- CsMnAs (P4/nmm): LDA (remark: not the ground state) density of states within about 0.2 eV of the Fermi level 0.890 states/eV per atom, spin polarisation near the Fermi level -40.99 %, largest spin moment on one atom 1.927 μB; vs measured: ordered moment = 4.07 μB (powder, for Mn, 10 K, neutron diffraction)
- IrAuIn2 (#225): TPSS density of states within about 0.2 eV of the Fermi level 0.426 states/eV per atom, mean Fermi velocity 8.330 10⁵ m/s
- YZr2Al (#123): HSE06 density of states within about 0.2 eV of the Fermi level 0.732 states/eV per atom, shear modulus (Hill average) 46.36 GPa, Young's modulus (Hill average) 116.5 GPa, elastic constant C11 132.6 GPa, elastic constant C12 67.71 GPa, elastic constant C13 51.40 GPa
- Zr2Mo (#12): rSCAN density of states within about 0.2 eV of the Fermi level 1.304 states/eV per atom, mean Fermi velocity 3.334 10⁵ m/s
- YNiCuZn (#160): PBEsol density of states within about 0.2 eV of the Fermi level 0.564 states/eV per atom, mean Fermi velocity 5.155 10⁵ m/s
- NiAuSn (#139): HSE12s density of states within about 0.2 eV of the Fermi level 0.415 states/eV per atom
- delta-Pd2Al3 (#164): AM05 density of states within about 0.2 eV of the Fermi level 0.234 states/eV per atom
- inverse Heusler Fe2CoSi (#216), +1.5% biaxial strain in the (001) plane, other dimensions held: r2SCAN density of states within about 0.2 eV of the Fermi level 0.581 states/eV per atom, mean Fermi velocity 3.866 10⁵ m/s, spin polarisation near the Fermi level -25.28 %, largest spin moment on one atom 2.847 μB, energy relative to the unstrained cell 5.860 meV/atom, mean in-plane stress, positive in tension 5.775 GPa
- LaPd2Sb (#166): revTPSS density of states within about 0.2 eV of the Fermi level 0.379 states/eV per atom, mean Fermi velocity 6.442 10⁵ m/s
- Ca2SiAl (#63): PBEsol density of states within about 0.2 eV of the Fermi level 0.526 states/eV per atom, shear modulus (Hill average) 34.49 GPa, Young's modulus (Hill average) 84.69 GPa, Poisson's ratio (Hill average) 0.228, longitudinal speed of sound in a polycrystal 6.282 km/s, transverse speed of sound in a polycrystal 3.730 km/s
- Mg2ZrN2 (#164), -3% uniaxial strain along [0001], other dimensions held: HSE06 density of states within about 0.2 eV of the Fermi level 0.163 states/eV per atom, energy relative to the unstrained cell 9.684 meV/atom, uniaxial stress, positive in tension -7.733 GPa
- Fe2Co3Ge (#164), -3% uniaxial strain along [0001], other dimensions held: r²SCAN+rVV10 density of states within about 0.2 eV of the Fermi level 0.282 states/eV per atom, spin polarisation near the Fermi level 2.82 %, largest spin moment on one atom 3.112 μB, energy relative to the unstrained cell 14.43 meV/atom, uniaxial stress, positive in tension -13.88 GPa
- MoPtZn (#99): HSE06 density of states within about 0.2 eV of the Fermi level 0.397 states/eV per atom, shear modulus (Hill average) 100.8 GPa, Young's modulus (Hill average) 254.9 GPa, elastic constant C11 465.1 GPa, elastic constant C12 26.96 GPa, elastic constant C13 117.3 GPa
- BaAu2B2 (#139), on the lattice of BaRh2B2: OFR2 density of states within about 0.2 eV of the Fermi level 0.362 states/eV per atom
- Sn3Pb6Si (R3m): r²SCAN+rVV10 density of states within about 0.2 eV of the Fermi level 0.205 states/eV per atom
- Ti3RePt2 (P4/mmm): PBEsol density of states within about 0.2 eV of the Fermi level 0.936 states/eV per atom, shear modulus (Hill average) 69.55 GPa, Young's modulus (Hill average) 188.9 GPa, elastic constant C11 290.6 GPa, elastic constant C12 203.9 GPa, elastic constant C13 167.7 GPa
- Ca2CuB (#160): PBEsol density of states within about 0.2 eV of the Fermi level 0.709 states/eV per atom, shear modulus (Hill average) 12.54 GPa, Young's modulus (Hill average) 33.24 GPa, elastic constant C11 69.63 GPa, elastic constant C12 25.36 GPa, elastic constant C13 14.20 GPa
- ordered RhCd0.5Hg1.5 (#65), -3% uniaxial strain along [010]: SCAN density of states within about 0.2 eV of the Fermi level 0.369 states/eV per atom
- Sc2HfCu (P4/mmm), +0.5% uniaxial strain along [001]: LDA density of states within about 0.2 eV of the Fermi level 0.988 states/eV per atom, mean Fermi velocity 2.883 10⁵ m/s
- YAs2P (#6): TASK density of states within about 0.2 eV of the Fermi level 0.022 states/eV per atom
- HfTaAsP (#186): PBEsol density of states within about 0.2 eV of the Fermi level 0.389 states/eV per atom, shear modulus (Hill average) 88.26 GPa, Young's modulus (Hill average) 224.7 GPa, elastic constant C11 240.7 GPa, elastic constant C12 114.1 GPa, elastic constant C13 129.3 GPa
- HfZrSe2Te2 (#8), -3% biaxial strain in the (100) plane: optB88-vdW density of states within about 0.2 eV of the Fermi level 0.237 states/eV per atom
- PtP2O2 (R-3m), at 3 GPa: rVV10 density of states within about 0.2 eV of the Fermi level 0.259 states/eV per atom
- TiWCAs (#187): r²SCAN-L density of states within about 0.2 eV of the Fermi level 0.421 states/eV per atom
- SnTiGe2Te2 (#99), +2.4% uniaxial strain along [001]: LDA density of states within about 0.2 eV of the Fermi level 0.453 states/eV per atom, energy relative to the unstrained cell 2.277 meV/atom, uniaxial stress, positive in tension 1.248 GPa
- LiRhAl2 (#225): HSE06 density of states within about 0.2 eV of the Fermi level 0.303 states/eV per atom, mean Fermi velocity 10.01 10⁵ m/s
- Mo3Ag2Cu3 (#38), on the lattice of Mo3Rh2Cu3: r2SCAN density of states within about 0.2 eV of the Fermi level 0.530 states/eV per atom
- Ta4Zr2C3 (#157): HSE06 density of states within about 0.2 eV of the Fermi level 0.577 states/eV per atom
- NbW (#227), -3% uniaxial strain along [001]: WC density of states within about 0.2 eV of the Fermi level 0.634 states/eV per atom, mean Fermi velocity 7.462 10⁵ m/s
- CaLa2Cd3 (#123), on the lattice of CaLa2Zn3: r²SCAN+SOC density of states within about 0.2 eV of the Fermi level 0.875 states/eV per atom
- YScAg4 (C2/m), +1.5% biaxial strain in the (010) plane: optB86b-vdW density of states within about 0.2 eV of the Fermi level 0.436 states/eV per atom
- Zr2Mo3Ir (#166): r2SCAN density of states within about 0.2 eV of the Fermi level 0.720 states/eV per atom